Relaxed structures from a DFT study of interstitial Ru in Bi2Te3 (R-3m)

They can include metastable forms and reference structures, such as a clean host or a free molecule. Learned potentials proposed many of the starting structures, and made any amorphous part.

A periodic cell (Bi20RuTe30, atomic moments summing to 1.7 μB), relaxed in r2SCAN+rVV10 with forces of up to 0.13 eV/Å left:
51
Lattice="-10.9873 3.8061 0 -2.1975 6.3435 -10.4599 -2.1975 -8.8809 -10.4599" pbc="T T T"
Bi -13.18 -0.018 -18.88
Bi -8.759 -0.033 -18.864
Te -13.203 2.507 -17.154
Te -10.994 -1.283 -17.112
Te -6.605 -1.314 -17.104
Te -8.759 2.527 -17.051
Te -13.176 -2.525 -14.279
Te -8.774 -2.464 -14.277
Te -4.37 -2.475 -14.273
Te -10.99 1.322 -14.283
Te -6.555 1.454 -14.29
Te -13.135 5.11 -14.262
Bi -13.182 0.007 -12.562
Bi -10.984 -3.785 -12.514
Bi -6.589 -3.763 -12.524
Bi -8.798 0.029 -12.53
Bi -4.363 0.029 -12.505
Bi -10.98 3.799 -12.515
Bi -13.196 7.602 -12.55
Bi -6.559 3.843 -12.408
Te -2.201 -8.863 -10.453
Te -8.78 -5.099 -10.491
Te -4.397 -5.11 -10.525
Te -10.963 -1.268 -10.473
Te -6.604 -1.24 -10.495
Te -13.159 2.555 -10.519
Te -11.012 6.349 -10.475
Te -8.798 2.531 -10.405
Te -4.367 2.515 -10.427
Te -6.593 6.379 -10.406
Bi -2.217 -6.409 -8.444
Bi -8.781 -2.534 -8.43
Bi -6.615 1.22 -8.417
Bi -2.183 1.244 -8.378
Bi -11 1.257 -8.374
Bi -4.397 5.043 -8.385
Bi -8.799 5.064 -8.373
Bi -4.377 -2.558 -8.329
Te -8.816 -0.067 -6.656
Te -6.615 3.739 -6.66
Te -2.243 -3.864 -6.592
Te -11.011 3.744 -6.631
Te -2.202 3.753 -6.649
Te -4.431 -0.018 -6.546
Ru -4.388 -2.521 -5.435
Te -2.31 -1.302 -3.914
Te -6.431 -1.312 -3.847
Te -8.769 2.568 -3.798
Te -4.378 2.611 -3.805
Bi -6.575 1.306 -2.069
Bi -2.225 1.321 -2.052

A periodic cell (Bi20RuTe30, charge -1, atomic moments summing to 0.8 μB), relaxed in r2SCAN+rVV10 with forces of up to 0.21 eV/Å left:
51
Lattice="-10.9873 3.8061 0 -2.1975 6.3435 -10.4599 -2.1975 -8.8809 -10.4599" pbc="T T T"
Te -15.336 1.26 -20.878
Bi -13.179 -0.072 -18.813
Bi -8.823 -0.054 -18.849
Te -10.994 -1.354 -17.073
Te -6.595 -1.276 -17.126
Te -13.211 2.524 -17.148
Te -4.402 -2.491 -14.301
Te -8.777 -2.443 -14.265
Te -11.021 1.353 -14.314
Te -6.602 1.351 -14.294
Te -13.259 5.163 -14.28
Te -13.184 -2.498 -14.249
Bi -13.214 0.017 -12.554
Bi -4.449 0.01 -12.564
Bi -10.991 -3.754 -12.517
Bi -6.601 -3.714 -12.468
Bi -8.838 0.097 -12.546
Bi -6.603 3.843 -12.525
Bi -11.034 3.852 -12.541
Bi -13.247 7.569 -12.418
Te -8.895 2.591 -10.569
Te -4.414 -5.042 -10.457
Te -11.014 -1.213 -10.486
Te -6.65 -1.231 -10.524
Te -2.24 -1.249 -10.478
Te -4.465 2.537 -10.466
Te -11.018 6.345 -10.477
Te -8.797 -5.034 -10.425
Te -6.599 6.334 -10.437
Bi -8.823 -2.611 -8.516
Bi -2.294 1.224 -8.456
Bi -2.222 -6.331 -8.439
Bi -4.476 -2.479 -8.413
Bi -11.029 1.257 -8.42
Bi -4.39 5.077 -8.386
Bi -6.861 1.403 -8.3
Bi -8.78 4.83 -8.214
Te -6.668 -3.82 -6.69
Te -2.281 -3.809 -6.702
Te -4.513 0.026 -6.684
Te -2.211 3.733 -6.666
Te -11.025 3.708 -6.575
Te -8.945 0 -6.541
Ru -8.39 2.684 -6.449
Te -6.259 3.963 -6.154
Te -6.618 -1.187 -3.839
Te -2.213 -1.208 -3.777
Te -8.799 2.6 -3.785
Te -4.315 2.541 -3.715
Bi -6.582 1.251 -2.073
Bi -2.2 1.243 -1.964

A periodic cell (Bi20RuTe30, charge -1, atomic moments summing to 0.8 μB), relaxed in r2SCAN+rVV10 with forces of up to 0.10 eV/Å left:
51
Lattice="-10.9873 3.8061 0 -2.1975 6.3435 -10.4599 -2.1975 -8.8809 -10.4599" pbc="T T T"
Bi -13.178 -0.027 -18.827
Bi -8.76 -0.05 -18.824
Te -11.009 -1.339 -17.104
Te -13.164 2.456 -17.067
Te -8.79 2.467 -17.091
Te -6.594 -1.518 -17.037
Ru -6.591 -3.866 -15.426
Te -4.422 -2.566 -14.29
Te -8.718 -2.512 -14.32
Te -6.56 1.297 -14.261
Te -13.132 -2.486 -14.224
Te -10.943 1.271 -14.206
Te -13.164 5.067 -14.246
Te -8.759 5.113 -14.241
Bi -6.588 -3.836 -12.553
Bi -10.925 -3.797 -12.505
Bi -8.757 0.019 -12.461
Bi -4.406 0.004 -12.513
Bi -10.97 3.793 -12.489
Bi -6.573 3.809 -12.494
Bi -13.14 7.606 -12.503
Bi -13.171 -0.018 -12.442
Te -8.77 2.506 -10.454
Te -4.372 2.487 -10.488
Te -6.607 6.345 -10.454
Te -8.798 -5.114 -10.365
Te -4.348 -5.122 -10.397
Te -10.989 -1.284 -10.429
Te -6.575 -1.256 -10.37
Te -2.189 -1.249 -10.423
Te -10.943 6.321 -10.426
Bi -4.399 5.004 -8.491
Bi -8.781 -2.569 -8.352
Bi -4.377 -2.582 -8.392
Bi -10.979 1.242 -8.38
Bi -6.544 1.213 -8.375
Bi -2.18 1.243 -8.361
Bi -8.746 5.056 -8.363
Bi -2.19 -6.391 -8.348
Te -2.2 -3.889 -6.62
Te -4.389 -0.071 -6.636
Te -8.79 -0.019 -6.631
Te -10.992 3.766 -6.64
Te -2.365 3.846 -6.552
Te -6.439 3.826 -6.5
Te -4.337 2.532 -3.879
Te -2.151 -1.221 -3.769
Te -8.743 2.585 -3.795
Bi -6.581 1.267 -2.055
Bi -2.16 1.282 -2.029
Te -10.955 3.792 -0.019

A periodic cell (Bi20RuTe30, charge -2), relaxed in r2SCAN+rVV10 with forces of up to 0.15 eV/Å left:
51
Lattice="-10.9873 3.8061 0 -2.1975 6.3435 -10.4599 -2.1975 -8.8809 -10.4599" pbc="T T T"
Bi -13.294 -0.124 -19.027
Bi -8.739 -0.112 -18.938
Ru -11.069 1.184 -18.576
Te -10.999 -1.286 -17.122
Te -8.911 2.401 -17.071
Te -13.027 2.475 -17.01
Te -6.461 -1.387 -16.94
Te -13.207 -2.454 -14.304
Te -10.906 1.268 -14.27
Te -8.797 5.038 -14.309
Te -13.128 5.136 -14.266
Te -8.731 -2.478 -14.248
Te -4.255 -2.445 -14.244
Te -6.547 1.275 -14.246
Bi -10.998 -3.752 -12.508
Bi -6.499 -3.761 -12.509
Bi -13.161 0.024 -12.499
Bi -8.767 -0.009 -12.478
Bi -4.349 0.029 -12.466
Bi -10.968 3.785 -12.528
Bi -6.633 3.813 -12.53
Bi -13.198 7.643 -12.53
Te -8.731 -5.039 -10.724
Te -2.218 -8.818 -10.506
Te -4.347 -5.086 -10.472
Te -6.532 -1.262 -10.456
Te -4.403 2.58 -10.464
Te -11.001 6.296 -10.506
Te -6.603 6.323 -10.524
Te -10.978 -1.268 -10.395
Te -2.201 -1.297 -10.414
Te -8.795 2.529 -10.442
Bi -4.447 -2.63 -8.364
Bi -8.768 -2.469 -8.396
Bi -2.253 1.262 -8.39
Bi -8.799 5.109 -8.407
Bi -10.964 1.258 -8.317
Bi -6.627 1.278 -8.327
Bi -4.361 5.099 -8.313
Bi -2.082 -6.439 -8.245
Te -11.027 3.818 -6.656
Te -2.214 -3.879 -6.601
Te -4.452 -0.101 -6.641
Te -2.32 3.691 -6.575
Te -6.628 3.839 -6.647
Te -8.794 0.175 -6.473
Te -2.2 -1.227 -3.817
Te -4.412 2.595 -3.824
Te -8.781 2.661 -3.802
Bi -6.599 1.308 -2.068
Bi -2.199 1.312 -2.095

A periodic cell (Bi20RuTe30, charge +2), relaxed in r2SCAN+rVV10:
51
Lattice="-10.9873 3.8061 0 -2.1975 6.3435 -10.4599 -2.1975 -8.8809 -10.4599" pbc="T T T"
Te -4.414 -2.504 -20.885
Bi -8.758 -0.086 -18.886
Bi -13.174 -0.022 -18.872
Te -6.607 -1.351 -17.117
Te -10.995 -1.284 -17.098
Te -13.193 2.51 -17.144
Te -13.172 -2.522 -14.29
Te -8.784 -2.47 -14.291
Te -4.367 -2.459 -14.288
Te -10.98 1.318 -14.302
Te -6.542 1.413 -14.307
Te -13.123 5.099 -14.282
Bi -6.586 -3.737 -12.555
Bi -13.206 0.016 -12.603
Bi -10.992 -3.782 -12.513
Bi -8.842 0.011 -12.536
Bi -4.325 0.041 -12.48
Bi -10.961 3.768 -12.548
Bi -6.57 3.826 -12.467
Bi -13.167 7.541 -12.544
Te -13.153 2.559 -10.551
Te -8.765 -5.108 -10.504
Te -4.401 -5.127 -10.539
Te -10.937 -1.276 -10.457
Te -6.596 -1.234 -10.505
Te -11.034 6.355 -10.473
Te -8.818 2.517 -10.374
Te -4.384 2.504 -10.417
Te -6.581 6.398 -10.387
Bi -2.244 -6.465 -8.446
Bi -4.406 -2.553 -8.433
Bi -8.801 -2.466 -8.39
Bi -6.656 1.226 -8.448
Bi -11.01 1.305 -8.371
Bi -2.141 1.259 -8.389
Bi -4.394 5.007 -8.37
Bi -8.763 5.06 -8.326
Te -6.496 -3.773 -6.585
Te -2.332 -3.814 -6.602
Te -4.437 -0.117 -6.608
Te -8.844 -0.026 -6.642
Te -6.613 3.73 -6.642
Te -2.196 3.741 -6.635
Te -10.992 3.757 -6.624
Ru -4.389 -2.536 -5.255
Te -6.439 -1.274 -3.86
Te -2.298 -1.309 -3.886
Te -8.773 2.569 -3.785
Te -4.373 2.624 -3.81
Bi -6.541 1.388 -2.027
Bi -2.224 1.361 -2.038

A periodic cell (Bi20RuTe30, atomic moments summing to 1.7 μB), relaxed in r2SCAN+rVV10 with forces of up to 0.14 eV/Å left:
51
Lattice="-10.9873 3.8061 0 -2.1975 6.3435 -10.4599 -2.1975 -8.8809 -10.4599" pbc="T T T"
Bi -8.739 -0.059 -18.884
Bi -13.167 -0.027 -18.882
Te -10.973 -1.287 -17.122
Te -6.585 -1.349 -17.133
Te -13.183 2.505 -17.138
Te -6.534 1.28 -14.394
Te -13.154 -2.534 -14.286
Te -8.767 -2.495 -14.287
Te -4.349 -2.477 -14.279
Te -10.945 1.325 -14.31
Te -13.139 5.139 -14.286
Bi -6.567 -3.782 -12.555
Bi -13.154 0.003 -12.566
Bi -8.784 0.017 -12.564
Bi -10.951 3.812 -12.569
Bi -6.589 3.817 -12.611
Bi -10.97 -3.795 -12.51
Bi -4.351 0.042 -12.517
Bi -13.171 7.601 -12.512
Te -8.759 -5.098 -10.481
Te -4.372 -5.116 -10.532
Te -10.944 -1.278 -10.463
Te -6.601 -1.251 -10.513
Te -13.155 2.54 -10.533
Te -10.988 6.337 -10.464
Te -13.17 -5.055 -10.443
Te -8.795 2.513 -10.423
Te -4.359 2.503 -10.444
Te -6.566 6.37 -10.409
Bi -4.406 -2.581 -8.534
Bi -2.19 -6.389 -8.414
Bi -8.758 -2.531 -8.385
Bi -6.603 1.234 -8.439
Bi -2.169 1.236 -8.406
Bi -10.974 1.271 -8.419
Bi -4.374 5.025 -8.407
Bi -8.767 5.059 -8.377
Te -4.413 -0.19 -6.652
Te -8.818 -0.042 -6.674
Te -10.962 3.748 -6.655
Te -6.593 3.733 -6.664
Te -2.191 3.728 -6.651
Te -6.459 -3.777 -6.567
Te -2.337 -3.77 -6.635
Ru -4.383 -2.561 -5.049
Te -2.208 -1.266 -3.891
Te -6.524 -1.216 -3.887
Te -8.748 2.562 -3.78
Te -4.361 2.574 -3.829
Bi -2.204 1.292 -2.074
Bi -6.552 1.327 -2.026

A periodic cell (Bi20RuTe30, charge -1, atomic moments summing to 0.9 μB), relaxed in r2SCAN+rVV10 with forces of up to 0.10 eV/Å left:
51
Lattice="-10.9873 3.8061 0 -2.1975 6.3435 -10.4599 -2.1975 -8.8809 -10.4599" pbc="T T T"
Bi -13.174 -0.021 -18.88
Bi -8.738 -0.041 -18.872
Te -10.976 -1.28 -17.129
Te -6.588 -1.325 -17.132
Te -13.191 2.512 -17.144
Te -6.537 1.291 -14.381
Te -13.162 -2.539 -14.288
Te -8.76 -2.486 -14.286
Te -4.352 -2.469 -14.274
Te -10.944 1.333 -14.304
Te -13.14 5.15 -14.276
Bi -13.141 0.002 -12.552
Bi -8.78 0.015 -12.562
Bi -10.929 3.825 -12.559
Bi -6.584 3.801 -12.607
Bi -10.965 -3.801 -12.522
Bi -6.57 -3.791 -12.542
Bi -4.364 0.033 -12.528
Bi -13.169 7.608 -12.501
Te -8.766 -5.097 -10.493
Te -4.37 -5.11 -10.535
Te -13.169 -5.043 -10.453
Te -10.949 -1.274 -10.473
Te -6.613 -1.251 -10.509
Te -13.155 2.541 -10.527
Te -10.989 6.341 -10.47
Te -8.8 2.519 -10.424
Te -4.344 2.507 -10.44
Te -6.57 6.363 -10.408
Bi -4.406 -2.597 -8.543
Bi -2.185 -6.367 -8.412
Bi -8.753 -2.54 -8.401
Bi -6.565 1.233 -8.424
Bi -2.192 1.231 -8.395
Bi -10.981 1.266 -8.416
Bi -4.375 5.039 -8.424
Bi -8.777 5.059 -8.395
Te -8.811 -0.055 -6.69
Te -10.964 3.739 -6.65
Te -6.592 3.739 -6.674
Te -2.196 3.731 -6.656
Te -6.442 -3.769 -6.552
Te -2.362 -3.749 -6.612
Te -4.404 -0.229 -6.632
Ru -4.389 -2.579 -5.031
Te -2.228 -1.281 -3.891
Te -6.518 -1.227 -3.907
Te -8.737 2.556 -3.783
Te -4.356 2.569 -3.84
Bi -2.206 1.278 -2.096
Bi -6.554 1.305 -2.032

A periodic cell (Bi20RuTe30, charge +1, atomic moments summing to 0.8 μB), relaxed in r2SCAN+rVV10:
51
Lattice="-10.9873 3.8061 0 -2.1975 6.3435 -10.4599 -2.1975 -8.8809 -10.4599" pbc="T T T"
Bi -13.18 -0.005 -18.882
Bi -8.754 -0.044 -18.871
Te -10.993 -1.264 -17.116
Te -6.609 -1.324 -17.117
Te -13.202 2.523 -17.149
Te -13.172 -2.504 -14.285
Te -8.778 -2.454 -14.292
Te -4.363 -2.447 -14.279
Te -10.975 1.342 -14.3
Te -6.543 1.392 -14.316
Te -13.14 5.132 -14.287
Bi -13.189 0.034 -12.569
Bi -10.953 3.795 -12.551
Bi -13.172 7.572 -12.553
Bi -10.985 -3.758 -12.516
Bi -6.581 -3.735 -12.549
Bi -8.804 0.032 -12.55
Bi -4.359 0.055 -12.497
Bi -6.576 3.846 -12.514
Te -8.764 -5.085 -10.504
Te -4.399 -5.096 -10.536
Te -10.95 -1.257 -10.454
Te -6.606 -1.223 -10.505
Te -13.153 2.569 -10.535
Te -11.021 6.376 -10.487
Te -2.216 -8.829 -10.437
Te -8.817 2.547 -10.407
Te -4.374 2.533 -10.439
Te -6.583 6.403 -10.403
Bi -2.231 -6.434 -8.457
Bi -8.798 -2.453 -8.39
Bi -4.406 -2.538 -8.426
Bi -11.017 1.321 -8.39
Bi -6.621 1.254 -8.447
Bi -2.178 1.278 -8.393
Bi -4.397 5.042 -8.393
Bi -8.779 5.08 -8.372
Te -8.829 -0.012 -6.655
Te -6.614 3.756 -6.664
Te -6.507 -3.759 -6.576
Te -2.329 -3.79 -6.603
Te -4.436 -0.083 -6.626
Te -10.995 3.774 -6.642
Te -2.202 3.764 -6.648
Ru -4.392 -2.518 -5.245
Te -2.281 -1.275 -3.909
Te -6.453 -1.249 -3.879
Te -8.766 2.595 -3.791
Te -4.372 2.631 -3.826
Bi -2.228 1.354 -2.071
Bi -6.552 1.399 -2.025

A periodic cell (Bi38RuTe57, charge +2), relaxed in r2SCAN+rVV10:
96
Lattice="-4.3949 10.1496 -10.4599 -15.3822 3.8061 0 -4.3949 12.687 10.4599" pbc="T T T"
Bi -13.204 12.616 -8.463
Bi -17.625 12.675 -8.462
Bi -8.802 12.672 -8.419
Te -15.408 11.401 -6.762
Te -17.577 15.213 -6.769
Te -4.393 7.59 -6.743
Te -10.986 11.395 -6.736
Te -6.573 11.417 -6.746
Te -13.185 15.143 -6.744
Te -8.82 15.242 -6.745
Te -11.012 6.337 -3.768
Te -6.589 6.362 -3.765
Te -4.372 10.13 -3.763
Te -13.197 10.166 -3.763
Te -8.785 10.156 -3.773
Te -10.997 14 -3.756
Te -6.595 13.984 -3.779
Te -17.585 17.76 -3.782
Te -8.763 17.753 -3.762
Te -13.184 17.883 -3.815
Te -17.558 10.162 -3.722
Te -15.412 14.003 -3.735
Bi -8.783 5.067 -2.111
Bi -10.983 8.88 -2.095
Bi -6.592 8.884 -2.068
Bi -13.188 12.722 -2.093
Bi -8.793 12.699 -2.087
Bi -19.798 16.484 -2.099
Bi -15.428 16.552 -2.063
Bi -8.76 20.259 -2.051
Bi -13.187 5.092 -2.02
Bi -4.379 5.136 -2.03
Bi -15.337 8.888 -2.026
Bi -17.586 12.685 -2.042
Bi -10.896 16.528 -2.026
Bi -6.581 16.483 -2.039
Bi -17.56 20.249 -2.038
Bi -13.14 20.321 -2.006
Te -2.212 3.772 -0.053
Te -8.791 7.555 -0.086
Te -11.027 11.437 -0.085
Te -6.577 11.451 -0.075
Te -22.025 22.859 -0.057
Te -10.972 3.849 0.031
Te -6.599 3.81 -0.015
Te -13.15 7.625 0.006
Te -4.411 7.641 0.006
Te -15.329 11.393 0.032
Te -17.613 15.25 -0.015
Te -13.159 15.208 0.013
Te -8.823 15.232 -0.046
Te -19.769 19.001 -0.019
Te -15.382 19.013 0.023
Te -10.975 19.022 0.015
Te -17.57 22.803 -0.041
Te -13.186 22.865 0.022
Bi -8.839 10.125 1.754
Bi -15.383 6.334 1.987
Bi -10.963 6.279 2.017
Bi -6.678 6.303 2.038
Bi -17.628 10.156 2.015
Bi -13.222 10.189 2.038
Bi -4.424 10.213 2.037
Bi -11.087 13.918 2.003
Bi -15.411 13.972 2
Bi -8.815 17.736 2.018
Bi -17.546 17.784 2.018
Bi -13.181 17.751 2.041
Bi -19.778 21.56 2.022
Bi -15.382 21.567 2.032
Bi -10.993 21.562 2.041
Bi -6.547 13.908 2.064
Te -15.388 8.877 3.696
Te -6.789 8.984 3.742
Te -8.8 12.453 3.725
Te -17.617 12.685 3.694
Te -13.235 12.706 3.727
Te -10.982 16.45 3.714
Te -19.755 16.513 3.749
Te -15.385 16.481 3.725
Te -6.585 16.457 3.704
Te -17.597 20.306 3.72
Te -13.186 20.287 3.73
Te -10.794 8.972 3.757
Ru -8.791 10.156 5.293
Te -10.894 11.37 6.631
Te -6.693 11.384 6.628
Te -15.355 11.425 6.739
Te -17.58 15.234 6.74
Te -13.165 15.191 6.707
Te -8.792 15.284 6.715
Te -19.781 19.041 6.738
Bi -15.351 13.951 8.412
Bi -10.906 13.986 8.404
Bi -6.619 14.018 8.425
Te -4.422 12.682 10.426

A periodic cell (Bi38RuTe57, charge -2), relaxed in r2SCAN+rVV10:
96
Lattice="-4.3949 10.1496 -10.4599 -15.3822 3.8061 0 -4.3949 12.687 10.4599" pbc="T T T"
Bi -17.602 12.69 -8.46
Bi -8.807 12.665 -8.474
Bi -13.222 12.675 -8.449
Te -4.392 7.575 -6.772
Te -15.403 11.398 -6.765
Te -10.989 11.416 -6.759
Te -6.592 11.41 -6.77
Te -17.573 15.239 -6.777
Te -13.185 15.224 -6.778
Te -8.811 15.215 -6.785
Te -6.588 6.334 -3.768
Te -13.184 10.162 -3.755
Te -8.789 10.161 -3.785
Te -4.376 10.151 -3.785
Te -11.013 13.986 -3.769
Te -6.589 13.995 -3.782
Te -17.551 17.786 -3.762
Te -10.984 6.36 -3.739
Te -17.578 10.164 -3.744
Te -15.375 13.959 -3.735
Te -13.22 17.74 -3.721
Te -8.772 17.761 -3.74
Bi -10.957 8.912 -2.054
Bi -6.565 8.907 -2.082
Bi -17.545 12.7 -2.06
Bi -8.762 12.706 -2.077
Bi -19.766 16.496 -2.083
Bi -13.201 20.26 -2.078
Bi -8.762 20.296 -2.051
Bi -13.162 5.091 -2.032
Bi -8.766 5.158 -2.008
Bi -4.384 5.172 -1.993
Bi -15.364 8.92 -2.031
Bi -13.11 12.668 -2.011
Bi -15.436 16.451 -2.004
Bi -10.949 16.472 -2.008
Bi -6.58 16.495 -2.042
Bi -17.633 20.266 -1.985
Te -6.593 11.425 -0.165
Te -10.954 11.413 -0.054
Te -10.985 3.818 -0.011
Te -6.6 3.847 0.012
Te -2.203 3.812 -0.034
Te -13.18 7.627 -0.028
Te -8.78 7.646 -0.046
Te -4.419 7.647 -0.029
Te -15.381 11.433 -0.014
Te -17.623 15.208 -0.035
Te -13.173 15.204 0.003
Te -8.778 15.191 -0.036
Te -19.81 19.004 -0.03
Te -15.406 19.013 0.004
Te -10.98 19.028 -0.019
Te -21.986 22.836 -0.02
Te -17.563 22.822 0.009
Te -13.175 22.828 -0.021
Bi -17.641 17.742 1.924
Bi -15.39 6.351 1.994
Bi -10.967 6.406 2.018
Bi -6.609 6.358 1.962
Bi -17.617 10.197 2.019
Bi -13.137 10.154 2.021
Bi -15.488 13.944 2.029
Bi -11.026 13.94 1.952
Bi -13.206 17.745 2.006
Bi -8.773 17.682 2.015
Bi -19.842 21.504 2.022
Bi -10.995 21.542 1.996
Bi -15.398 21.562 2.003
Bi -8.533 10.302 2.288
Bi -4.68 10.28 2.271
Bi -6.614 13.627 2.269
Te -15.376 8.889 3.676
Te -10.949 8.906 3.731
Te -17.63 12.679 3.739
Te -13.199 12.702 3.675
Te -10.997 16.446 3.686
Te -6.597 16.43 3.733
Te -15.415 16.503 3.677
Te -17.589 20.267 3.67
Te -13.177 20.276 3.702
Ru -6.566 11.396 4.01
Te -8.932 12.771 4.007
Te -19.616 16.541 4.026
Te -6.576 8.694 4.066
Te -15.379 11.428 6.736
Te -11.022 11.409 6.737
Te -6.601 11.428 6.678
Te -17.529 15.22 6.749
Te -13.18 15.24 6.735
Te -8.799 15.268 6.743
Te -19.769 19.068 6.729
Bi -15.322 13.959 8.45
Bi -10.978 13.95 8.393
Bi -6.595 14.012 8.41
Te -4.401 12.69 10.435

A periodic cell (Bi38RuTe57, charge -1, atomic moments summing to 0.9 μB), relaxed in r2SCAN+rVV10:
96
Lattice="-4.3949 10.1496 -10.4599 -15.3822 3.8061 0 -4.3949 12.687 10.4599" pbc="T T T"
Te -4.402 10.145 -10.454
Bi -8.796 12.641 -8.442
Bi -17.61 12.684 -8.435
Bi -13.239 12.659 -8.423
Te -17.566 15.236 -6.755
Te -13.177 15.214 -6.766
Te -8.808 15.196 -6.764
Te -4.394 7.563 -6.75
Te -15.406 11.381 -6.742
Te -10.995 11.413 -6.734
Te -6.584 11.397 -6.742
Te -4.367 10.144 -3.769
Te -8.792 10.159 -3.768
Te -6.586 13.987 -3.759
Te -10.988 6.349 -3.712
Te -6.586 6.328 -3.747
Te -17.572 10.157 -3.715
Te -13.176 10.159 -3.712
Te -15.356 13.947 -3.713
Te -11.011 13.982 -3.74
Te -13.209 17.728 -3.694
Te -17.541 17.78 -3.742
Te -8.782 17.751 -3.704
Bi -6.561 8.901 -2.08
Bi -17.526 12.687 -2.056
Bi -8.771 12.709 -2.068
Bi -19.764 16.486 -2.074
Bi -13.167 20.261 -2.082
Bi -13.165 5.09 -1.996
Bi -8.765 5.145 -1.991
Bi -4.385 5.178 -1.964
Bi -15.349 8.917 -1.989
Bi -10.947 8.899 -2.034
Bi -13.103 12.664 -1.972
Bi -15.437 16.443 -1.99
Bi -10.951 16.467 -1.975
Bi -6.568 16.495 -2.028
Bi -17.645 20.266 -1.972
Bi -8.736 20.28 -2.006
Te -6.586 11.419 -0.144
Te -10.988 3.809 0.008
Te -6.592 3.827 0.031
Te -2.201 3.82 -0.001
Te -13.176 7.621 -0.006
Te -8.767 7.631 -0.027
Te -4.423 7.678 0.014
Te -15.39 11.439 0.014
Te -10.946 11.405 -0.02
Te -17.619 15.208 -0.006
Te -13.17 15.202 0.038
Te -8.765 15.174 -0.003
Te -19.794 18.997 -0.013
Te -15.387 19.011 0.017
Te -10.991 19.02 0.003
Te -21.978 22.83 0
Te -17.565 22.821 0.018
Te -13.178 22.814 -0.002
Bi -6.589 6.291 1.924
Bi -17.546 17.765 1.879
Bi -15.387 6.346 2.025
Bi -10.962 6.385 2.033
Bi -13.156 10.152 2.038
Bi -11.036 13.941 1.96
Bi -8.772 17.682 2.026
Bi -19.833 21.49 2.038
Bi -10.998 21.532 2.02
Bi -15.403 21.572 2.037
Bi -17.629 10.208 2.057
Bi -15.486 13.936 2.061
Bi -13.184 17.737 2.053
Bi -6.6 13.624 2.239
Bi -8.597 10.248 2.254
Bi -4.703 10.322 2.257
Te -15.383 8.893 3.703
Te -10.96 8.894 3.739
Te -13.2 12.687 3.703
Te -10.981 16.442 3.715
Te -6.602 16.408 3.732
Te -15.412 16.496 3.706
Te -17.587 20.261 3.69
Te -13.184 20.274 3.732
Te -17.657 12.699 3.753
Ru -6.666 11.37 4.029
Te -19.659 16.574 3.967
Te -6.642 8.687 4.062
Te -8.961 12.735 4.071
Te -15.379 11.428 6.746
Te -11.012 11.39 6.743
Te -6.556 11.45 6.721
Te -13.175 15.231 6.744
Te -17.545 15.22 6.773
Te -8.791 15.283 6.777
Te -19.768 19.077 6.768
Bi -10.973 13.916 8.389
Bi -15.316 13.966 8.461
Bi -6.593 14.048 8.469

A periodic cell (Bi38RuTe57, charge +1, atomic moments summing to 0.9 μB), relaxed in r2SCAN+rVV10:
96
Lattice="-4.3949 10.1496 -10.4599 -15.3822 3.8061 0 -4.3949 12.687 10.4599" pbc="T T T"
Bi -13.209 12.639 -8.464
Bi -17.613 12.683 -8.456
Bi -8.805 12.662 -8.439
Te -15.398 11.409 -6.753
Te -17.582 15.216 -6.752
Te -4.397 7.595 -6.747
Te -10.994 11.407 -6.741
Te -6.587 11.41 -6.747
Te -13.191 15.161 -6.74
Te -8.809 15.232 -6.742
Te -11.003 6.341 -3.756
Te -6.591 6.353 -3.752
Te -13.197 10.16 -3.754
Te -8.789 10.155 -3.755
Te -6.607 13.978 -3.756
Te -17.599 17.752 -3.754
Te -13.21 17.844 -3.837
Te -4.383 10.136 -3.747
Te -17.568 10.152 -3.724
Te -15.409 13.99 -3.72
Te -10.998 13.996 -3.749
Te -8.77 17.772 -3.749
Bi -8.785 5.069 -2.085
Bi -10.983 8.883 -2.073
Bi -6.585 8.884 -2.056
Bi -13.184 12.71 -2.074
Bi -8.795 12.698 -2.063
Bi -19.804 16.483 -2.08
Bi -13.142 20.324 -2.098
Bi -13.183 5.087 -2.023
Bi -4.381 5.118 -2.026
Bi -15.35 8.881 -2.023
Bi -17.573 12.669 -2.02
Bi -15.428 16.531 -2.031
Bi -10.922 16.536 -2.04
Bi -6.587 16.498 -2.028
Bi -17.569 20.261 -2.034
Bi -8.771 20.291 -2.041
Te -8.798 7.562 -0.059
Te -11.024 11.427 -0.056
Te -10.985 3.835 0.011
Te -6.599 3.811 -0.01
Te -2.208 3.787 -0.028
Te -13.166 7.618 0.003
Te -4.416 7.63 0.007
Te -15.355 11.401 0.011
Te -6.596 11.432 -0.047
Te -17.616 15.24 -0.005
Te -13.156 15.207 0.013
Te -8.833 15.227 -0.034
Te -19.779 19.007 -0.005
Te -15.373 19.026 0.007
Te -10.976 19.026 0.006
Te -22.001 22.843 -0.026
Te -17.571 22.813 -0.028
Te -13.181 22.859 0.01
Bi -8.832 10.124 1.811
Bi -15.392 6.333 2.001
Bi -10.981 6.323 2.039
Bi -17.621 10.144 2.008
Bi -13.204 10.147 2.042
Bi -4.407 10.201 2.046
Bi -11.061 13.911 2.034
Bi -15.404 13.952 1.999
Bi -13.186 17.749 2.026
Bi -8.823 17.744 2.009
Bi -17.536 17.789 2.008
Bi -19.789 21.571 2.017
Bi -15.388 21.569 2.027
Bi -10.997 21.558 2.028
Bi -6.662 6.318 2.061
Bi -6.55 13.928 2.055
Te -15.392 8.871 3.705
Te -17.599 12.683 3.704
Te -13.23 12.684 3.727
Te -19.746 16.517 3.736
Te -15.377 16.479 3.716
Te -10.985 16.452 3.719
Te -6.584 16.467 3.709
Te -17.586 20.303 3.715
Te -13.184 20.287 3.72
Te -10.85 8.949 3.773
Te -6.78 8.994 3.779
Te -8.787 12.458 3.763
Ru -8.768 10.163 5.363
Te -10.933 11.378 6.615
Te -6.61 11.423 6.614
Te -15.374 11.426 6.749
Te -17.579 15.235 6.739
Te -13.17 15.198 6.72
Te -8.793 15.265 6.718
Te -19.779 19.039 6.735
Bi -15.358 13.97 8.437
Bi -10.92 13.981 8.416
Bi -6.604 13.987 8.417
Te -4.409 12.686 10.438
